Relaxed structures from a DFT study of interstitial Mn in TeO2 (P41212)

They can include metastable forms and reference structures, such as a clean host or a free molecule. Learned potentials proposed many of the starting structures, and made any amorphous part.

A periodic cell (MnO32Te16, charge +7), relaxed in HSE06 with forces of up to 0.13 eV/Å left:
49
Lattice="-9.6885 0 0 0 -9.6885 0 -4.8443 -4.8443 7.7035" pbc="T T T"
Mn -7.843 -7.844 0.004
Te -4.631 -4.633 0
Te -4.674 -9.574 0.115
O -8.077 -6.244 0.305
O -8.113 -1.374 0.251
O -3.07 -1.193 0.435
O -3.177 -5.982 0.602
O -8.745 -8.702 1.209
O -8.889 -3.786 1.367
O -4.087 -3.49 1.414
O -4.084 -8.446 1.544
Te -2.447 -2.408 1.732
Te -7.472 -2.336 1.751
Te -2.651 -7.06 2.038
O -10.801 -10.222 2.142
O -6.092 -10.361 2.429
O -10.848 -5.732 2.372
Te -7.032 -7.16 2.698
O -6.054 -5.551 2.751
O -8.571 -11.418 3.149
O -3.326 -11.367 3.368
O -3.625 -6.529 3.54
Te -9.663 -9.788 3.551
O -8.543 -6.66 3.623
Te -5.013 -9.864 3.847
Te -9.883 -5.041 3.85
Te -4.939 -4.811 4.138
O -11.5 -3.7 4.078
O -11.378 -8.469 4.157
O -6.516 -8.167 4.335
O -6.574 -3.724 4.536
O -10.391 -10.901 4.946
Te -12 -11.881 5.008
O -5.517 -10.938 5.268
O -10.573 -6.007 5.327
O -5.367 -5.938 5.56
Te -11.905 -7.497 5.661
Te -7.179 -12.316 5.937
Te -7.259 -7.295 5.971
O -13.29 -8.931 6.151
O -8.332 -8.931 6.286
O -8.629 -4.047 6.325
O -13.536 -13.588 6.488
O -10.825 -8.026 7.095
O -6.031 -7.91 7.258
O -6.214 -12.964 7.43
O -11.086 -12.919 7.388
Te -14.423 -9.517 7.579
Te -5.002 -5.005 7.689

A periodic cell (MnO32Te16, charge +4, net moment 3 μB), relaxed in HSE06 with forces of up to 0.18 eV/Å left:
49
Lattice="-9.6885 0 0 0 -9.6885 0 -4.8443 -4.8443 7.7035" pbc="T T T"
O -7.985 -1.225 0.449
O -3.062 -1.221 0.41
O -8.153 -6.126 0.474
O -3.408 -6.292 0.703
O -4.053 -8.671 1.332
O -4.188 -3.503 1.309
Mn -4.817 -7.055 1.406
O -9.015 -3.616 1.392
O -9.171 -8.569 1.452
Te -7.789 -7.256 1.907
Te -7.444 -2.314 1.867
Te -2.608 -2.31 1.925
Te -2.126 -7.214 2.334
O -5.91 -5.651 2.259
O -6.226 -10.396 2.418
O -11.062 -10.39 2.496
O -11.275 -5.436 2.799
O -3.895 -6.925 3.015
O -8.609 -11.525 3.316
O -3.786 -11.523 3.284
O -8.812 -6.614 3.298
Te -9.743 -9.979 3.751
Te -5.035 -9.921 3.783
Te -5.018 -4.848 3.761
Te -9.864 -4.836 4.02
O -11.497 -8.079 4.158
O -6.562 -3.703 4.205
O -6.536 -8.489 4.283
O -11.246 -3.488 4.606
O -5.576 -10.992 5.232
O -5.413 -5.995 5.164
O -10.364 -10.722 5.344
O -10.388 -5.955 5.412
Te -7.061 -12.296 5.721
Te -7.036 -7.366 5.678
Te -12.086 -7.22 5.783
Te -11.864 -12.091 6.011
O -8.443 -4.254 6.155
O -13.121 -8.927 6.258
O -8.267 -8.927 6.279
O -13.067 -4.051 6.441
O -5.961 -12.881 7.086
O -10.817 -7.795 7.062
O -5.861 -7.813 7.078
O -10.656 -12.526 7.482
Te -9.611 -9.29 7.506
Te -14.38 -14.439 7.566
Te -14.394 -9.408 7.582
Te -9.44 -4.956 7.573

A periodic cell (MnO32Te16, charge +3, net moment 4 μB), relaxed in HSE06 with forces of up to 0.17 eV/Å left:
49
Lattice="-9.6885 0 0 0 -9.6885 0 -4.8443 -4.8443 7.7035" pbc="T T T"
O -3.066 -1.249 0.437
O -3.109 -6.198 0.527
O -8.199 -6.14 0.511
O -7.992 -1.183 0.481
O -4.015 -8.643 1.308
O -4.158 -3.536 1.348
O -9.211 -8.574 1.444
Mn -4.943 -7.057 1.441
O -9.017 -3.599 1.404
Te -7.833 -7.288 1.926
Te -7.486 -2.273 1.918
Te -2.176 -7.005 1.957
Te -2.58 -2.304 1.968
O -5.985 -5.648 2.327
O -6.178 -10.363 2.418
O -11.072 -10.402 2.498
O -11.212 -5.32 2.664
O -3.815 -6.807 2.941
O -8.617 -11.452 3.337
O -3.779 -11.526 3.316
O -8.844 -6.637 3.319
Te -9.857 -9.863 3.814
Te -5.014 -9.902 3.805
Te -5.014 -4.844 3.768
Te -9.881 -4.861 4.002
O -6.561 -3.705 4.241
O -11.429 -8.359 4.265
O -6.51 -8.447 4.279
O -11.27 -3.504 4.597
O -5.602 -10.962 5.244
O -5.371 -6.005 5.174
O -10.363 -10.756 5.38
O -10.431 -6.001 5.361
Te -7.091 -12.285 5.741
Te -12.023 -7.388 5.73
Te -7.012 -7.332 5.68
Te -11.886 -12.107 6.002
O -8.285 -8.869 6.241
O -8.442 -4.266 6.181
O -13.156 -9.035 6.297
O -13.101 -4.066 6.421
O -5.971 -12.888 7.088
O -10.812 -7.879 7.122
O -5.858 -7.813 7.082
O -10.717 -12.555 7.477
Te -9.539 -9.317 7.531
Te -14.423 -9.43 7.627
Te -9.428 -4.954 7.612
Te -14.37 -4.794 7.572

A periodic cell (MnO32Te16, charge +2, net moment 5 μB), relaxed in HSE06 with forces of up to 0.20 eV/Å left:
49
Lattice="-9.6885 0 0 0 -9.6885 0 -4.8443 -4.8443 7.7035" pbc="T T T"
O -3.001 -1.248 0.432
O -8.101 -6.122 0.531
O -8.015 -1.185 0.495
O -3.179 -6.176 0.577
Mn -5.061 -6.911 1.225
O -4.165 -3.513 1.344
O -4.049 -8.66 1.378
O -8.998 -3.613 1.403
O -9.17 -8.541 1.45
Te -7.471 -2.272 1.922
Te -7.78 -7.273 1.961
Te -2.287 -7.027 2.007
Te -2.56 -2.295 1.962
O -6.21 -10.349 2.436
O -11.033 -10.404 2.492
O -6.067 -5.602 2.468
O -11.061 -5.35 2.487
O -3.697 -6.683 3.196
O -8.612 -11.483 3.34
O -3.772 -11.475 3.287
O -8.794 -6.632 3.359
Te -9.842 -9.879 3.84
Te -5.017 -9.869 3.793
Te -4.973 -4.906 3.819
Te -9.883 -4.88 3.925
O -11.394 -8.431 4.317
O -6.524 -8.415 4.28
O -6.524 -3.682 4.313
O -11.377 -3.551 4.416
O -5.586 -10.917 5.246
O -10.371 -10.845 5.35
O -10.494 -5.979 5.287
O -5.382 -6.014 5.273
Te -12.032 -7.386 5.706
Te -7.003 -7.32 5.702
Te -7.085 -12.282 5.763
Te -11.932 -12.204 5.886
O -8.331 -8.871 6.223
O -8.373 -4.256 6.223
O -13.146 -9.032 6.312
O -13.176 -4.129 6.351
O -5.948 -12.831 7.136
O -5.886 -7.886 7.102
O -10.821 -7.822 7.125
O -10.758 -12.758 7.26
Te -9.574 -9.267 7.53
Te -14.399 -14.454 7.604
Te -14.395 -9.48 7.64
Te -9.395 -4.917 7.649

A periodic cell (MnO32Te16, charge +1, net moment 4 μB), relaxed in HSE06 with forces of up to 0.18 eV/Å left:
49
Lattice="-9.6885 0 0 0 -9.6885 0 -4.8443 -4.8443 7.7035" pbc="T T T"
Te -9.448 -4.732 0.047
Te -4.62 -4.653 0.044
Te -4.699 -9.482 0.093
Mn -8.109 -9.092 0.226
O -7.741 -1.349 0.442
O -2.966 -5.876 0.529
O -3.086 -0.999 0.615
O -8.172 -6.244 0.714
O -4.228 -8.222 1.385
O -8.874 -3.617 1.445
O -4.079 -3.473 1.421
Te -2.51 -7.03 1.923
Te -7.293 -2.375 1.9
O -8.664 -8.59 2.047
Te -2.516 -2.22 1.955
Te -7.329 -7.025 2.213
O -6.11 -5.262 2.312
O -5.96 -10.393 2.405
O -10.826 -10.311 2.376
O -10.788 -5.589 2.472
O -8.408 -11.377 3.284
O -3.615 -6.378 3.271
O -3.527 -11.33 3.408
Te -9.607 -9.733 3.639
O -8.374 -6.428 3.641
Te -4.971 -4.943 3.774
Te -5.025 -9.81 3.897
Te -9.832 -4.935 3.948
O -11.333 -8.462 4.316
O -11.512 -3.657 4.276
O -6.711 -8.716 4.383
O -6.706 -3.742 4.523
O -5.606 -6.347 4.831
O -10.31 -11.029 5.245
O -5.543 -11.034 5.228
O -10.422 -6.017 5.35
Te -11.858 -12.035 5.571
Te -7.256 -12.111 5.687
Te -11.892 -7.467 5.779
Te -7.117 -7.497 5.77
O -4.093 -4.431 6.154
O -8.565 -13.673 6.345
O -8.331 -9.024 6.338
O -13.078 -9.177 6.381
O -11.245 -13.04 7.123
O -5.838 -7.907 7.09
O -6.209 -12.708 7.228
O -10.722 -7.987 7.17
Te -5.624 -4.867 7.18

A periodic cell (MnO32Te16, net moment 3 μB), relaxed in HSE06 with forces of up to 0.10 eV/Å left:
49
Lattice="-9.6885 0 0 0 -9.6885 0 -4.8443 -4.8443 7.7035" pbc="T T T"
Mn -8.171 -9.18 0.008
Te -4.72 -9.536 0.06
Te -1.01 -9.471 0.141
Te -9.459 -4.73 0.054
O -7.768 -1.391 0.407
O -3.061 -6.026 0.502
O -8.082 -6.11 0.62
O -3.327 -1.255 0.646
O -4.21 -8.377 1.444
O -4.123 -3.678 1.427
O -8.921 -3.615 1.466
O -8.488 -8.567 1.759
Te -7.326 -2.368 1.911
Te -2.596 -7.076 1.979
Te -2.627 -2.416 1.965
Te -7.306 -7.068 2.079
O -10.894 -10.469 2.445
O -6.012 -10.368 2.381
O -10.843 -5.603 2.439
O -6.169 -5.255 2.437
O -8.417 -11.409 3.31
O -3.714 -6.47 3.324
O -3.67 -11.53 3.403
O -8.427 -6.551 3.511
Te -9.752 -9.865 3.826
Te -5 -9.792 3.823
Te -9.772 -5.011 3.868
Te -5.037 -4.85 3.864
O -11.318 -3.554 4.151
O -11.392 -8.529 4.347
O -6.532 -8.51 4.343
O -6.688 -3.638 4.419
O -5.606 -10.9 5.196
O -5.574 -6.073 5.177
O -10.234 -10.962 5.259
O -10.405 -6.024 5.3
Te -12.063 -12.265 5.564
Te -7.23 -12.076 5.674
Te -11.928 -7.474 5.796
Te -7.048 -7.4 5.787
O -13.281 -4.063 5.863
O -8.31 -9.037 6.315
O -8.423 -13.707 6.434
O -13.165 -9.072 6.352
O -5.959 -12.545 7.021
O -10.729 -8.021 7.138
O -11.194 -13.039 7.151
O -5.906 -7.901 7.172
Te -9.494 -9.583 7.654

A periodic cell (MnO32Te16, charge -1, net moment 4 μB), relaxed in HSE06 with forces of up to 0.15 eV/Å left:
49
Lattice="-9.6885 0 0 0 -9.6885 0 -4.8443 -4.8443 7.7035" pbc="T T T"
Te -4.755 -9.526 0.017
Te -9.468 -4.767 0.041
Mn -8.275 -9.214 0.127
Te -1.145 -9.222 0.292
O -7.755 -1.411 0.389
O -2.995 -6.158 0.509
O -8.16 -6.216 0.648
O -3.364 -1.282 0.635
O -4.005 -3.759 1.45
O -4.245 -8.429 1.467
O -8.924 -3.67 1.464
O -8.351 -8.671 1.887
Te -7.349 -2.381 1.921
Te -2.599 -2.363 1.963
Te -7.265 -7.074 2.105
Te -2.639 -7.138 2.069
O -6.031 -10.374 2.365
O -10.834 -5.642 2.448
O -6.2 -5.204 2.398
O -10.982 -10.362 2.488
O -8.518 -11.381 3.225
O -3.88 -6.352 3.335
O -3.7 -11.523 3.381
O -8.407 -6.557 3.525
Te -4.978 -9.776 3.761
Te -5.061 -4.809 3.836
Te -9.781 -9.844 3.856
Te -9.765 -5.031 3.861
O -11.31 -3.567 4.151
O -6.862 -3.524 4.201
O -6.445 -8.366 4.295
O -11.379 -8.526 4.422
O -5.69 -10.786 5.138
O -5.687 -5.905 5.229
O -10.267 -10.97 5.261
O -10.392 -6.03 5.312
Te -12.056 -12.354 5.616
Te -7.264 -12.056 5.586
Te -6.981 -7.335 5.791
Te -11.9 -7.482 5.88
O -13.117 -4.235 5.947
O -8.248 -9.087 6.335
O -8.437 -13.705 6.415
O -13.093 -9.125 6.403
O -5.829 -12.662 6.612
O -5.816 -7.936 7.112
O -11.092 -12.95 7.197
O -10.666 -8.044 7.18
Te -9.414 -9.629 7.666

A periodic cell (MnO32Te16, charge -2, net moment 5 μB), relaxed in HSE06 with forces of up to 0.18 eV/Å left:
49
Lattice="-9.6885 0 0 0 -9.6885 0 -4.8443 -4.8443 7.7035" pbc="T T T"
Mn -8.336 -9.36 0.131
Te -9.456 -4.797 0.053
Te -1.253 -9.227 0.347
O -7.746 -1.534 0.379
O -2.977 -6.197 0.495
O -8.139 -6.199 0.642
O -3.548 -1.348 0.662
O -4.297 -8.408 1.448
O -3.991 -3.837 1.469
O -8.916 -3.719 1.496
O -8.359 -8.608 1.939
Te -2.661 -2.369 1.942
Te -2.629 -7.214 2.034
Te -7.34 -2.434 1.955
Te -7.264 -7.098 2.108
O -6.092 -10.371 2.404
O -10.799 -5.691 2.436
O -6.167 -5.189 2.408
O -11.081 -10.346 2.528
O -8.573 -11.379 3.168
O -3.76 -11.567 3.381
O -3.865 -6.352 3.353
O -8.347 -6.508 3.558
Te -9.788 -9.818 3.813
Te -4.985 -9.792 3.765
Te -9.752 -5.025 3.843
Te -5.008 -4.825 3.824
O -11.265 -3.502 4.1
O -6.87 -3.48 4.194
O -6.397 -8.335 4.33
O -11.377 -8.512 4.429
O -10.226 -10.913 5.247
O -5.675 -10.776 5.169
O -10.406 -6.015 5.3
O -5.651 -5.869 5.272
Te -12.021 -12.322 5.594
Te -7.279 -12.052 5.605
Te -6.942 -7.288 5.822
Te -11.896 -7.482 5.894
O -13.019 -4.195 5.912
O -8.483 -4.012 6.319
O -13.092 -9.123 6.414
O -8.213 -9.076 6.363
O -5.861 -12.684 6.637
O -10.933 -12.784 7.125
O -5.787 -7.908 7.139
O -10.646 -8.075 7.164
Te -9.403 -9.658 7.647
Te -9.654 -14.296 7.658

A periodic cell (MnO32Te16, charge -3, net moment 2 μB), relaxed in HSE06 with forces of up to 0.13 eV/Å left:
49
Lattice="-9.6885 0 0 0 -9.6885 0 -4.8443 -4.8443 7.7035" pbc="T T T"
Te -4.739 -9.7 0.106
Te -4.369 -4.1 0.158
O -7.894 -5.898 0.588
O -7.963 -0.871 0.676
Mn -4.535 -6.52 0.758
O -3.311 -1.205 0.781
O -9.249 -8.238 1.134
O -9.115 -3.364 1.232
O -4.208 -8.403 1.353
Te -7.55 -7.353 1.707
O -4.581 -3.396 1.946
Te -7.456 -2.21 1.894
Te -2.615 -2.261 2.232
Te -2.284 -7.027 2.265
O -5.645 -6.077 2.262
O -5.968 -10.409 2.423
O -11.073 -10.519 2.553
O -10.695 -5.506 2.593
O -8.491 -11.294 3.338
O -3.641 -11.393 3.708
O -3.316 -6.819 3.837
Te -5.087 -5.002 3.777
Te -5.045 -9.788 3.931
Te -9.758 -9.697 3.928
O -8.505 -6.529 3.902
O -6.659 -3.995 3.875
O -6.45 -8.32 4.072
Te -9.653 -5.027 4.125
O -11.448 -3.517 4.291
O -11.263 -8.563 4.764
O -10.294 -10.966 5.211
O -5.675 -6.078 5.237
O -5.825 -10.822 5.272
O -8.495 -9.109 5.389
O -10.607 -5.932 5.462
Te -7.289 -7.498 5.551
Te -7.352 -12.353 5.729
Te -11.866 -12.109 5.727
Te -12.101 -7.349 5.881
O -13.195 -4.175 6.242
O -13.326 -9.094 6.267
O -8.424 -4.439 6.359
O -5.982 -12.966 6.826
O -6.119 -8.268 6.926
O -10.694 -12.752 7.062
O -8.07 -11.376 7.141
O -11.078 -7.725 7.453
Te -4.733 -4.72 7.507
Te -14.481 -9.506 7.676

A periodic cell (MnO32Te16, charge +6, net moment 3 μB), relaxed in HSE06 with forces of up to 0.19 eV/Å left:
49
Lattice="-9.6885 0 0 0 -9.6885 0 -4.8443 -4.8443 7.7035" pbc="T T T"
Mn -7.872 -7.845 0
Te -4.572 -4.688 0.039
Te -4.708 -9.563 0.125
O -8.114 -6.242 0.305
O -8.088 -1.377 0.253
O -3.079 -1.194 0.459
O -3.096 -5.952 0.559
O -8.773 -8.712 1.197
O -8.889 -3.776 1.37
O -4.051 -3.523 1.448
O -4.223 -8.377 1.479
Te -2.437 -2.396 1.751
Te -7.458 -2.343 1.752
Te -2.592 -7.086 2.012
O -10.812 -10.232 2.184
O -6.073 -10.364 2.421
O -10.884 -5.568 2.383
Te -7.044 -7.166 2.682
O -6.065 -5.558 2.727
O -8.554 -11.412 3.146
O -3.325 -11.355 3.376
O -3.654 -6.498 3.469
Te -9.673 -9.79 3.585
O -8.56 -6.647 3.584
Te -4.993 -9.84 3.829
Te -9.898 -4.991 3.848
Te -4.88 -4.869 4.09
O -11.536 -3.685 4.148
O -11.347 -8.57 4.294
O -6.526 -8.155 4.332
O -6.567 -3.748 4.491
Te -12.01 -11.84 5.041
O -10.337 -10.973 4.959
O -5.494 -10.9 5.25
O -10.575 -6.018 5.306
O -5.373 -5.944 5.543
Te -11.858 -7.519 5.738
Te -7.191 -12.369 5.885
Te -7.276 -7.295 5.971
O -13.297 -8.921 6.198
O -8.341 -8.926 6.286
O -8.627 -4.061 6.323
O -13.534 -13.611 6.472
O -10.792 -8.003 7.175
O -11.122 -12.914 7.34
O -6.048 -7.895 7.263
O -6.192 -13.004 7.359
Te -14.452 -9.515 7.593
Te -5.02 -5.012 7.658

A periodic cell (MnO32Te16, charge +7), relaxed in HSE06 with forces of up to 0.19 eV/Å left:
49
Lattice="-9.6885 0 0 0 -9.6885 0 -4.8443 -4.8443 7.7035" pbc="T T T"
Te -4.643 -4.849 0.094
Te -9.443 -4.589 0.091
O -7.194 -1.099 0.267
Te -4.564 -9.819 0.402
O -3.075 -6.139 0.539
O -8.069 -5.95 0.64
O -3.255 -1.492 0.751
O -8.692 -8.867 1.192
O -8.918 -3.392 1.491
O -4.127 -8.554 1.695
O -4.095 -3.857 1.659
Te -2.518 -7.027 2.072
Te -7.358 -6.871 2.079
Te -2.368 -2.506 2.094
Te -7.248 -2.47 2.219
O -10.95 -10.49 2.317
O -5.781 -10.433 2.419
O -6.207 -5.334 2.482
O -11.052 -5.463 2.567
O -8.336 -11.152 3.363
O -8.669 -6.593 3.38
O -3.856 -6.513 3.385
O -3.387 -11.439 3.615
Te -9.934 -9.725 3.667
Te -4.855 -4.875 3.728
Te -5.018 -9.465 3.823
Te -9.848 -5.035 3.965
O -6.663 -3.224 3.992
O -6.597 -8.321 4.174
O -11.438 -8.467 4.292
O -11.532 -3.619 4.316
O -10.501 -10.88 5.11
O -5.994 -5.601 5.215
Te -12.14 -11.856 5.289
O -5.713 -10.579 5.252
O -10.386 -6.05 5.407
Te -7.161 -11.778 5.488
Te -7.372 -7.681 5.818
Te -11.824 -7.511 5.89
O -8.254 -9.34 6.323
O -13.492 -4.626 6.345
O -13.114 -9.087 6.368
O -5.836 -12.714 6.55
O -8.026 -4.418 6.77
O -5.971 -7.806 7.027
Te -6.137 -4.837 6.988
O -10.522 -8.087 7.121
O -11.432 -13.198 7.499
Mn -12.658 -14.2 7.683

A periodic cell (MnO32Te16, charge +6, net moment 1 μB), relaxed in HSE06 with forces of up to 0.12 eV/Å left:
49
Lattice="-9.6885 0 0 0 -9.6885 0 -4.8443 -4.8443 7.7035" pbc="T T T"
O -3.791 -6.129 0.283
O -8.403 -6.176 0.436
O -7.991 -1.293 0.442
O -2.934 -1.201 0.463
O -3.957 -8.604 1.264
Mn -4.838 -7.05 1.318
O -4.092 -3.546 1.261
O -9.051 -3.663 1.44
O -9.185 -8.66 1.472
Te -7.896 -7.284 1.922
Te -7.409 -2.296 1.909
Te -2.54 -2.301 1.99
O -5.909 -5.656 2.146
O -6.216 -10.427 2.411
Te -2.007 -7.233 2.522
O -11.106 -10.405 2.669
O -3.831 -6.789 2.848
O -11.299 -5.412 2.916
O -3.836 -11.563 3.271
O -8.951 -6.698 3.306
O -8.605 -11.547 3.362
Te -4.99 -4.876 3.672
Te -4.999 -9.956 3.775
Te -9.706 -10.015 3.85
O -6.562 -8.452 4.148
Te -9.866 -4.793 4.088
O -11.536 -8.042 4.249
O -6.517 -3.723 4.203
O -11.187 -3.42 4.621
O -5.369 -6.069 5.065
O -5.561 -10.937 5.276
O -10.317 -10.698 5.503
O -10.415 -5.923 5.484
Te -6.988 -7.346 5.569
Te -7.039 -12.327 5.711
Te -12.081 -7.103 5.902
Te -11.89 -12.103 6.046
O -8.297 -8.888 6.119
O -8.419 -4.275 6.151
O -13.049 -8.918 6.302
O -13.061 -4.077 6.423
O -5.881 -7.935 7.025
O -5.937 -12.887 7.096
O -10.818 -7.753 7.158
Te -9.527 -9.247 7.434
Te -14.405 -4.748 7.534
O -10.792 -12.56 7.569
Te -14.318 -9.381 7.584
Te -9.334 -5.003 7.616

A periodic cell (MnO32Te16, charge +5, net moment 2 μB), relaxed in HSE06 with forces of up to 0.23 eV/Å left:
49
Lattice="-9.6885 0 0 0 -9.6885 0 -4.8443 -4.8443 7.7035" pbc="T T T"
O -3.76 -6.156 0.245
O -8.284 -6.239 0.393
O -7.952 -1.352 0.367
O -2.938 -1.195 0.414
O -4.058 -3.567 1.209
O -3.97 -8.626 1.292
Mn -4.789 -7.034 1.345
O -9.11 -8.761 1.379
O -9.006 -3.678 1.407
Te -7.958 -7.298 1.886
Te -7.427 -2.364 1.86
Te -2.533 -2.309 1.927
O -5.863 -5.645 2.121
O -6.242 -10.415 2.401
Te -1.866 -7.1 2.534
O -11.093 -10.417 2.662
O -3.781 -6.741 2.841
O -9.335 -6.753 3.033
O -11.411 -5.276 3.054
O -3.828 -11.59 3.195
O -8.611 -11.572 3.326
Te -4.917 -4.862 3.619
Te -4.995 -9.962 3.725
Te -9.682 -10.01 3.812
O -6.446 -8.475 4.229
O -11.513 -8.048 4.208
Te -9.886 -4.734 4.176
O -6.518 -3.774 4.174
O -11.083 -3.305 4.686
O -5.292 -6.035 5.037
O -5.519 -11.02 5.198
O -10.277 -10.6 5.516
O -10.435 -5.909 5.514
Te -6.909 -7.308 5.59
Te -6.987 -12.327 5.65
Te -12.122 -7.194 5.89
Te -11.921 -12.067 6.121
O -8.184 -8.883 6.146
O -8.487 -4.238 6.164
O -13.101 -8.942 6.297
O -13.023 -4.069 6.361
O -5.908 -12.933 7.039
O -5.788 -7.73 7.039
O -10.803 -7.826 7.1
Te -9.482 -9.294 7.377
Te -4.689 -4.793 7.443
O -10.825 -12.566 7.624
Te -14.437 -9.39 7.566
Te -9.369 -5.005 7.631

A periodic cell (MnO32Te16, charge +7), relaxed in DD-RSH-CAM with forces of up to 0.16 eV/Å left:
49
Lattice="-9.6885 0 0 0 -9.6885 0 -4.8443 -4.8443 7.7035" pbc="T T T"
Mn -7.839 -7.841 0.003
Te -4.603 -4.603 0.001
Te -4.648 -9.553 0.126
O -8.119 -1.342 0.298
O -8.039 -6.202 0.359
O -3.086 -1.152 0.472
O -3.168 -5.948 0.612
O -8.812 -8.678 1.203
O -8.875 -3.767 1.337
O -4.063 -3.459 1.385
O -4.069 -8.414 1.522
Te -2.466 -2.36 1.733
Te -7.495 -2.32 1.755
Te -2.683 -7.029 2.027
O -10.823 -10.238 2.158
O -10.856 -5.771 2.39
O -6.108 -10.364 2.457
Te -7.076 -7.172 2.722
O -6.096 -5.595 2.802
O -8.595 -11.407 3.126
O -3.317 -11.376 3.365
O -3.638 -6.513 3.508
Te -9.695 -9.819 3.55
O -8.563 -6.657 3.644
Te -5.031 -9.883 3.847
Te -9.915 -5.072 3.85
Te -4.97 -4.842 4.139
O -11.496 -3.72 4.058
O -11.362 -8.481 4.189
O -6.525 -8.157 4.34
O -6.564 -3.747 4.556
O -10.434 -10.942 4.897
Te -12.011 -11.924 4.985
O -5.518 -10.955 5.241
O -10.612 -6.014 5.309
O -5.383 -5.956 5.546
Te -11.874 -7.528 5.672
Te -7.162 -12.339 5.932
Te -7.213 -7.314 5.971
O -13.259 -8.915 6.173
O -8.302 -8.907 6.316
O -8.609 -4.033 6.355
O -13.51 -13.655 6.492
O -10.792 -8.016 7.085
O -5.99 -7.926 7.222
O -11.045 -12.885 7.333
O -6.18 -12.971 7.381
Te -14.402 -9.49 7.567
Te -4.988 -4.992 7.686

A periodic cell (MnO32Te16, charge +6, net moment 3 μB), relaxed in DD-RSH-CAM with forces of up to 0.17 eV/Å left:
49
Lattice="-9.6885 0 0 0 -9.6885 0 -4.8443 -4.8443 7.7035" pbc="T T T"
Te -9.347 -4.676 0.008
Te -4.531 -4.694 0.026
Te -4.621 -9.524 0.079
Mn -8.034 -7.906 0.052
O -8.029 -1.374 0.377
O -3.079 -5.908 0.59
O -3.248 -1.103 0.559
O -8.182 -6.12 0.669
O -9.125 -8.75 1.242
O -4.254 -8.276 1.379
O -4.088 -3.53 1.419
O -8.959 -3.67 1.471
Te -2.548 -2.317 1.811
Te -7.412 -2.292 1.857
Te -2.602 -7.057 2.002
O -10.989 -10.375 2.343
O -6.065 -10.429 2.38
O -10.868 -5.6 2.413
Te -7.199 -7.098 2.685
O -6.053 -5.646 2.711
O -8.537 -11.34 3.202
O -3.523 -11.377 3.341
O -3.645 -6.491 3.433
Te -9.735 -9.805 3.551
Te -4.966 -9.926 3.779
O -8.549 -6.522 3.77
Te -9.946 -4.943 3.854
O -11.551 -3.524 4.027
Te -4.885 -4.952 4.071
O -6.624 -8.186 4.234
O -11.302 -8.429 4.303
O -6.541 -3.752 4.395
O -10.412 -10.886 4.993
Te -12.019 -11.823 5.106
O -5.489 -10.901 5.224
O -10.719 -5.861 5.307
O -5.437 -6.043 5.454
Te -7.118 -12.42 5.817
Te -11.763 -7.468 5.779
Te -7.153 -7.47 5.943
O -13.056 -8.973 6.339
O -8.291 -9.017 6.268
O -8.499 -4.119 6.3
O -13.371 -4.291 6.48
O -11.154 -12.615 6.913
O -5.898 -8.176 7.136
O -10.607 -7.874 7.128
O -6.034 -13.084 7.163
Te -4.981 -5.099 7.609

A periodic cell (MnO32Te16, charge +4, net moment 3 μB), relaxed in DD-RSH-CAM with forces of up to 0.18 eV/Å left:
49
Lattice="-9.6885 0 0 0 -9.6885 0 -4.8443 -4.8443 7.7035" pbc="T T T"
O -8.258 -6.119 0.488
O -7.986 -1.203 0.506
O -2.977 -1.201 0.464
O -3.137 -6.2 0.768
O -4.039 -8.652 1.306
O -4.192 -3.43 1.265
O -9.188 -8.6 1.406
Mn -4.929 -7.059 1.391
O -9.03 -3.579 1.371
Te -7.902 -7.253 1.886
Te -7.469 -2.308 1.882
Te -2.596 -2.32 1.952
O -5.944 -5.624 2.24
O -6.234 -10.437 2.446
Te -2.102 -7.173 2.351
O -11.063 -10.465 2.555
O -3.863 -6.815 2.921
O -11.314 -5.42 2.892
O -8.979 -6.658 3.231
O -8.606 -11.52 3.329
O -3.791 -11.512 3.255
Te -5.039 -4.869 3.713
Te -9.751 -10.021 3.77
Te -5.05 -9.957 3.782
Te -9.901 -4.866 4.058
O -11.566 -8.065 4.185
O -6.568 -3.749 4.222
O -6.521 -8.534 4.303
O -11.195 -3.486 4.644
O -5.414 -6.053 5.066
O -5.589 -11.048 5.186
O -10.365 -10.729 5.356
O -10.417 -5.978 5.427
Te -6.992 -7.36 5.638
Te -7.032 -12.349 5.708
Te -12.082 -7.221 5.784
Te -11.863 -12.104 6.015
O -8.398 -4.264 6.209
O -13.121 -8.907 6.303
O -8.266 -8.857 6.284
O -13.019 -13.744 6.463
O -5.903 -12.929 7.027
O -10.827 -7.836 7.041
O -5.833 -7.78 7.027
O -10.719 -12.484 7.473
Te -9.591 -9.224 7.488
Te -14.339 -4.765 7.538
Te -14.408 -9.367 7.579
Te -9.336 -4.986 7.629

A periodic cell (MnO32Te16, charge +3, net moment 4 μB), relaxed in DD-RSH-CAM with forces of up to 0.14 eV/Å left:
49
Lattice="-9.6885 0 0 0 -9.6885 0 -4.8443 -4.8443 7.7035" pbc="T T T"
O -8.227 -6.107 0.543
O -3.052 -1.227 0.468
O -8.002 -1.136 0.525
O -3.113 -6.188 0.558
O -4.028 -8.642 1.286
O -4.133 -3.507 1.316
O -9.228 -8.547 1.411
Mn -4.946 -7.06 1.436
O -9.021 -3.551 1.371
Te -7.881 -7.275 1.915
Te -7.51 -2.249 1.921
Te -2.187 -6.969 1.965
Te -2.592 -2.285 1.974
O -5.963 -5.661 2.32
O -6.2 -10.38 2.442
O -11.094 -10.421 2.537
O -11.235 -5.313 2.695
O -3.802 -6.816 2.935
O -3.805 -11.51 3.276
O -8.638 -11.435 3.311
O -8.884 -6.622 3.284
Te -9.875 -9.878 3.819
Te -5.038 -9.934 3.804
Te -5.034 -4.863 3.76
Te -9.909 -4.878 4.005
O -6.495 -8.481 4.302
O -11.417 -8.403 4.303
O -6.558 -3.741 4.253
O -11.249 -3.533 4.647
O -5.393 -6.038 5.125
O -5.618 -11.011 5.203
O -10.445 -6.028 5.329
O -10.355 -10.788 5.36
Te -7.068 -12.322 5.728
Te -11.997 -7.415 5.732
Te -6.989 -7.351 5.664
Te -11.857 -12.109 6.007
O -8.419 -4.27 6.212
O -13.133 -9.012 6.345
O -8.27 -8.844 6.263
O -13.075 -13.726 6.465
O -5.952 -12.909 7.05
O -5.837 -7.816 7.043
O -10.782 -7.882 7.095
O -10.721 -12.52 7.476
Te -9.519 -9.285 7.527
Te -14.418 -9.403 7.632
Te -9.388 -4.963 7.619
Te -14.348 -4.773 7.567
